TaO₂ (P2₁/c)
functional: SevenNet-0 (machine-learned potential)
volume: 11.9 Å3/atom
experiment: TaO2 (I41/a): volume 11.31 Å³/atom (diffraction)

CsHg₂TlTe₄ (I222)
functional: r²SCAN
remark: doubtful
directionally averaged hole effective mass (harmonic mean): 0.777 m_e

NiRh₂Ge₃ (P3̄m1)
functional: PET-OMat-S (machine-learned potential)
frequency of the lowest Γ-point optical mode (negative values denote imaginary frequencies): -59.23 1/cm

Hf₅Se₃S (Cm)
functional: r²SCAN
density: 10.37 g/cm^3
nearest-neighbor distance averaged over all atoms: 2.689 Å
a: 14.59 Å
length of lattice vector b: 3.478 Å
length of lattice vector c: 10.21 Å
β (conventional cell): 134.1 degrees

TaCrIrNi (Pmmm)
functional: LDA
frequency of the lowest Γ-point optical mode (negative values denote imaginary frequencies): 133.3 1/cm

C5H4N2O2 (P21/m), -2% uniaxial strain along [010]
functional: r2SCAN+D3(BJ)-ATM
volume: 9.4 Å3/atom
experiment: unstrained C5H4N2O2 (P21/m): volume 10.17 Å³/atom (293 K, diffraction)

Cu₂Te (P4/nmm)
functional: r2SCAN+D3(BJ)
volume: 16.8 Å3/atom

In₄AlP₃As₂ (Imm2)
functional: r²SCAN
speed of sound (longitudinal, polycrystalline): 4.913 km/s
transverse acoustic velocity v_T in polycrystalline form: 2.721 km/s
elastic-constant Debye temperature T_D: 306.4 K